monoclinic ZrO2, +0.8% biaxial strain in the (010) plane | rev-vdW-DF2 | calculated smallest direct gap: 3.712 eV; vs measured: unstrained ZrO2 (monoclinic, P21/c): smallest direct gap = 5.3 eV (electron energy loss spectroscopy)
orthorhombic BaTiO3 (space group Amm2), +0.75% biaxial strain in the (010) plane | GW (G0W0@PBE) | calculated smallest direct gap: 3.939 eV; vs measured: unstrained BaTiO3 (tetragonal, P4mm): smallest direct gap = 3.05 eV (single crystal, 298 K, from k^2 extrapolation, optical absorption edge)